Computed values

Ti2WNi [Fm-3m] was studied in DFT-HSE06, where its theoretical bandgap energy equals 0.00 eV. As measured, SnI2 (layered 2H-PbI2 type (1T) monolayer, P-3m1) has a band gap of 2.94 eV (monolayer, film, scanning tunnelling spectroscopy). Within DFT-HSE06, SnI2 [P3m1] (strained +3.38% in shear between [0001] and [1-100]) is found to have a theoretical direct gap E_g,dir of 2.322 eV. Na3SbS4 [P-43m] was studied in DFT-HSE06, where its elastic stiffness constant C44 equals 8.80 GPa, its ν (Hill average) equals 0.357, its polycrystalline longitudinal sound velocity equals 3.858 km s⁻¹, its transverse wave speed c_T in a polycrystalline solid equals 1.818 km s⁻¹ and its Debye temperature derived from elastic moduli equals 198.6 K. CH [P-3m1] was studied in LDA (VWN), where its theoretical bandgap energy equals 3.45 eV. NiAs-type AlP [P63/mmc] was studied in WC, where its D(E) averaged from about 0.4 eV below to about 0.4 eV above E_F equals 0.196 states/eV per atom. Experiment gives unstrained NbN (Fm-3m) a volume of 10.50 Å³/atom (diffraction). Within DFT-r2SCAN, NbN [I41md] ((001) in-plane biaxial strain of +1.2%) is found to have a cell volume per atom of 11.1 Å^3/atom. AlInSi2S6 [Cm] (under uniaxial strain of +1.2% in the [100] direction) was studied in HSE06+D3(BJ), where its cell volume per atom equals 20.1 Å^3/atom. orthorhombic CuGeO3 [Pmma] (-1% biaxial strain in the (001) plane) was studied in rVV10 (remark: not the ground state), where its wavenumber of the lowest-lying optical phonon at the Brillouin zone centre (negative if imaginary) equals 60.47 cm-1. Within DFT-r2SCAN, Mg3RhCu2 [P4/mmm] is found to have a D(E) averaged from about 0.2 eV below to about 0.2 eV above E_F of 0.310 states/eV per atom. Within DFT-r2SCAN, AgCuAl4 [P4/mmm] is found to have a wavenumber of the lowest-lying optical phonon at the Brillouin zone centre (negative if imaginary) of 131.8 cm-1. Within DFT-r2SCAN, Cd3ZnS3Te [Pm] ((010) in-plane biaxial strain of -1%) is found to have a wavenumber of the lowest-lying optical phonon at the Brillouin zone centre (negative if imaginary) of 40.65 cm-1. ordered Sn0.25Si0.75O2 [P-4] was studied in DFT-r2SCAN, where its formation enthalpy equals -2.59 eV/atom. rhombohedral KNbO3 [R3m] ((10-10) in-plane biaxial strain of -0.5%) was studied in v2-sregTM, where its theoretical direct gap E_g,dir equals 3.267 eV. Within PET-OMAD-S (machine-learned potential), In5P3Sb2 [R3m] is found to have an elastic stiffness constant C44 of 21.59 GPa, a ν (Hill average) of 0.308, an empirically predicted hardness H_V of 3.507 GPa, a polycrystalline longitudinal sound velocity of 3.999 km s⁻¹, a transverse wave speed c_T in a polycrystalline solid of 2.105 km s⁻¹ and a Debye temperature derived from elastic moduli of 228.5 K. Within DFT-r2SCAN, Ba2SrLa3Ca6 [I4mm] is found to have a formation enthalpy of 0.08 eV/atom. Within PBEsol+DMFT, rutile NbO2 [P42/mnm] is found to have a maximum long-time d-shell magnetic moment in the paramagnetic phase of 0.150 μB, a highest instantaneous on-site magnetic moment of the d electrons of 1.438 μB and a quasiparticle mass enhancement of 1.167.